Ir, (111)-plane biaxial strain: -0.8% by LDA => calculated energy gap 0.00 eV; vs experiment: unstrained Ir (Fm-3m): band gap = 0 eV (a metal, no gap)
Mg1 S1 Se1 Te1 Zn2 in C2 by LDA => volume per atom 24.1 Å^3/atom
AlPt2Ga in I4/mmm by GGA-PBEsol => lowest zone-centre optic mode frequency (negative when imaginary) 78.13 cm⁻¹
TlInBi2S4 in R-3m, 2 + 2 superlattice by mBEEF => volume per atom 27.2 Å^3/atom
SrAgGaGe2 in I-4m2 by HSE => lowest zone-centre optic mode frequency (negative when imaginary) -54.46 cm⁻¹
Cl1 O1 Sb1 in P4/nmm by r2SCAN+D4 => calculated energy gap 2.10 eV
Li2 Na1 Rb1 Te2 in P4mm by PBEsol+SOC => calculated minimum direct energy gap 1.556 eV
Hf1 O4 Pt1 in I41md by r²SCAN => D_calc 10.27 g/cm^3, mean nearest-neighbour (NN) spacing 2.012 Å, unit cell dimension a 6.678 Å, lattice constant c 6.349 Å, mean distance between the hafnium site and the 6 closest atoms 2.066 Å
Bi1 In2 Se1 in R-3m, cell parameters taken from In2BiTe by optB86b-vdW => DOS within ~0.2 eV of E_F 0.496 states/eV per atom, average Fermi velocity 7.550 10⁵ m/s
BaIn2Se2Te2 in Cccm by GGA-PBEsol => mean electronic dielectric constant ε_∞ 7.794, orientationally averaged refractive index in the long-wavelength limit 2.792
C5 V1 W4 in P-6m2 by PET-OMat-S (machine-learned potential) => ΔE_f -0.20 eV atom⁻¹
B3 ZnO by Tersoff (force field) (remark: without LO-TO splitting) => maximum zone-center phonon frequency (no LO-TO splitting) 661 cm⁻¹; vs experiment: ZnO (P63mc): highest zone-centre phonon = 551.7 cm⁻¹ (single crystal, 10 K, inelastic neutron scattering)